Task: estimate the PBE result for CrHfBa2O6 (P4/mmm, No. 123).
Answer: formation enthalpy -2.81 eV per atom

Task: estimate the r2SCAN result for Zn2HgMgS4 (P3m1, No. 156) (P3m1-type order, 10% pairs of dissimilar atoms).
Answer: mass density 4.599 g/cm3, ⟨dNN⟩ 2.390 angstrom, lattice parameter a 3.932 angstrom and c 26.10 angstrom

Task: estimate the mBJ result for Zn3SiO5 (P4/nmm, No. 129) (biaxially strained by +0.5% in the (001) plane).
Answer: calculated smallest direct gap 3.618 eV

Experiment gives unstrained YTaO4 (C2/c) an optical gap of 5.0 eV (single crystal, absorption edge from Tauc plots of polarized transmittance).
Task: estimate the HSE06@PBE result for M'-yttrium tantalate (P2/c, No. 13) (biaxially strained by -0.5% in the (100) plane).
Answer: calculated smallest direct gap 6.369 eV

Q: What does HSE06@PBE give for B2CSe (P3m1, No. 156)?
A: The calculated bandgap is 1.42 eV.

Task: estimate the PBE+D3(BJ) result for TiGeS3Se (P3m1, No. 156) (constrained to the SnGeS3Se lattice).
Answer: ⟨dNN⟩ 2.480 angstrom and ⟨dNN⟩ (Ti site, 6-fold coordination) 2.517 angstrom

Q: What does rev-vdW-DF2 give for Al2Se2Te (R3m, No. 160)?
A: The formation enthalpy is -0.63 eV per atom.

Task: estimate the PET-OMat-S (machine-learned potential) result for Ga2BiLaO6 (P4/mmm, No. 123) (P = 3 GPa).
Answer: average volume per atom 11.7 Å³/atom

Q: What does GFN1-xTB (tight binding) give for TaMoW2S8 (P3m1, No. 156)?
A: The D(E) averaged from about 0.4 eV below to about 0.4 eV above EF is 0.237 states/eV per atom.

In experiments on unstrained Si3N4 (amorphous), the band gap is 5.0 eV (stoichiometric).
Task: estimate the PBE0 result for willemite-II Si3N4 (I-43d) (-0.5% biaxial strain in the (001) plane).
Answer: calculated bandgap 6.27 eV

Task: estimate the PBEsol result for Ba2CaTi3O9 (Cmmm).
Answer: average volume per atom 12.1 Å³/atom

Task: estimate the GW (G₀W₀@PBE) result for Al3P2As (P3m1) (-0.5% uniaxial strain along [0001]).
Answer: calculated bandgap 1.97 eV